Calculated properties

beryllium (11-20) (P6_3/mmc), 3.4 Å film by r2SCAN meta-GGA → workfunction 4.54 eV [experiment: Be (P63/mmc): work function = 4.98 eV]
ordered PtS0.5Se0.5Te (11-20) (P3m1), 3.9 Å film by DFT (PBEsol) → workfunction 4.40 eV
Bi2MnSe2Te2, Ge_Bi defect in a sheet, 1 in 8 by DFT (PBE) (remark: doubtful) → workfunction 5.08 eV
CoSr2H6 (111) (Fm-3m), 17.2 Å film by DFT (PBEsol) → workfunction 1.23 eV
CrB-type calcium monosilicide (001), 5.8 Å film by DFT (PBEsol) → workfunction 3.53 eV
CrMo2 (110) (I4/mmm), 10.9 Å film by DFT (PBEsol) (remark: doubtful) → workfunction 4.32 eV
delta′-dititanium nitride (001), 6.7 Å film by DFT (PBE) → workfunction 3.52 eV
HfN (P63/mmc), (10-10) surface, 10.8 Å film by DFT (PBEsol) → workfunction 3.82 eV [experiment: HfN (Fm-3m): work function = 3.7 eV]
Ni2LaSi (11-20) (R-3m), 8.0 Å film by DFT (PBE) → workfunction 3.66 eV
Nb4TiN5 (I4/mmm), (110) surface, 8.8 Å film by r2SCAN meta-GGA → workfunction 2.93 eV
PtCoGeSi (100) (Pmn2_1), 7.0 Å film by r2SCAN meta-GGA → workfunction 4.81 eV
MoSTe (R3m), two-dimensional crystal, 2 layers by rev-vdW-DF2 (remark: doubtful) → workfunction 6.07 eV
HfTiN2 (Pmmn), (010) surface, 4.4 Å film by r2SCAN+rVV10 → workfunction 2.83 eV
white tin (elemental tin), (101) slab, 5.7 Å film by DFT (PBE) → workfunction 3.88 eV [experiment: Sn (A5, I41/amd): work function = 4.31 eV (photoelectric)]
cubic strontium disilicide (001), 4.9 Å film by DFT (PBEsol) → workfunction 3.39 eV
MoW2Ta2 (010) (Cm), 6.7 Å film by DFT (PBEsol) → workfunction 4.84 eV
fluorite-type lutetium dihydride (110) (Fm-3m), 3.5 Å film by revPBE+D3(BJ) → workfunction 2.26 eV
B27 titanium monosilicide (100), 9.8 Å film by DFT (PBEsol) → workfunction 3.03 eV
ruthenium oxide (100) (P4_2/mnm), 4.5 Å film by DFT (PBE) → workfunction 5.50 eV [experiment: RuO2 (P42/mnm): work function = 4.95 eV (uniformly oxidised above 600 C)]
ε-tantalum(III) nitride (10-10) (P-62m), 10.6 Å film by DFT (PBE) → workfunction 3.83 eV [experiment: TaN (phase not stated): work function = 4.3 eV (film, approximate, gate metal)]
ordered BiSbSe0.5Te2.5, As_Te defect (next to 1 Bi and 2 Sb) in a sheet, 10% As by DFT (PBEsol) → workfunction 5.16 eV
Y2C2IBr, Cl substituting for Br in a sheet, 1 in 4 by DFT (PBE) (remark: doubtful) → workfunction 4.57 eV
Cu2Ni (110) (Immm), 10.2 Å film by r2SCAN meta-GGA → workfunction 4.98 eV
Al3Sn (I4/mmm), (100) surface, 6.4 Å film by DFT (PBEsol) → workfunction 4.27 eV